Computed values

Q: What does PET-OMat-S (machine-learned potential) give for Sc<sub>2</sub>In<sub>2</sub>GaN<sub>5</sub> (R3m) (+1% uniaxial deformation along [0001])?
A: The mean atomic volume is 11.9 Å3/atom.

Task: estimate the r²SCAN result for t-HfO<sub>2</sub>.
Answer: mean atomic volume 10.9 Å3/atom
Experimentally, HfO2 (P21/c) has a volume of 11.53 Å³/atom (diffraction).

Q: What does PET-OMat-S+D3(BJ) (machine-learned potential) give for zinc-blende ZnSe (F-43m)?
A: The mean atomic volume is 22.7 Å3/atom.
Experiment gives ZnSe (F-43m) a volume of 22.55 Å³/atom (diffraction).

Q: What does PET-MAD-S 1.6 (machine-learned potential) give for MgZnO<sub>2</sub> (R3m) (-1.6% biaxial strain parallel to (0001))?
A: The mean atomic volume is 11.6 Å3/atom.

Q: What does GGA-PBEsol give for Cu3Au-type PdCu<sub>3</sub>?
A: The mean atomic volume is 12.1 Å3/atom.
Experiment gives PdCu3 (Pm-3m) a volume of 12.56 Å³/atom (diffraction).

Task: estimate the GGA-PBEsol result for Li<sub>2</sub>NiIn (F-43m) (-2.4% biaxial strain parallel to (111)).
Answer: mean atomic volume 13.8 Å3/atom

Q: What does PET-OMat-S (machine-learned potential) give for B2 ZrRu (Pm-3m)?
A: The mean atomic volume is 17.5 Å3/atom.
Measurements on ZrRu (Pm-3m) find a volume of 17.16 Å³/atom (diffraction).

Q: What does rigid-ion Morse (force field) give for SnGeO<sub>4</sub> (Cmmm) (-0.75% uniaxial deformation along [010])?
A: The mean atomic volume is 10.6 Å3/atom.

Q: What does r²SCAN give for ZnSnO<sub>3</sub> (C2/m) (+3.6% uniaxial deformation along [010])?
A: The mean atomic volume is 12.4 Å3/atom.

Q: What does PET-OMAD-S (machine-learned potential) give for SiC<sub>2</sub> (P-3m1)?
A: The mean atomic volume is 9.0 Å3/atom.

Q: What does MACE-MPA-0 (machine-learned potential) give for YLu3Ni4Sb4 (P-43m) (at 12 GPa)?
A: The mean atomic volume is 18.9 Å3/atom.

Q: What does PET-OMAD-S (machine-learned potential) give for wurtzite CdTe (P63mc)?
A: The mean atomic volume is 34.3 Å3/atom.
In the lab, CdTe (F-43m) shows a volume of 34.01 Å³/atom (diffraction).

Task: estimate the LDA result for KMgBi (P4/nmm).
Answer: mean atomic volume 31.5 Å3/atom

Task: estimate the GGA-PBEsol result for Ta<sub>6</sub>GeSi (Pm-3) (+0.5% biaxial strain parallel to (110)).
Answer: mean atomic volume 16.6 Å3/atom

Q: What does rVV10 give for WPtS2Se2 (C2/m) (at 2 GPa)?
A: The mean atomic volume is 20.4 Å3/atom.

Task: estimate the GGA-PBEsol result for TiTaO4 (Cmmm).
Answer: mean atomic volume 11.1 Å3/atom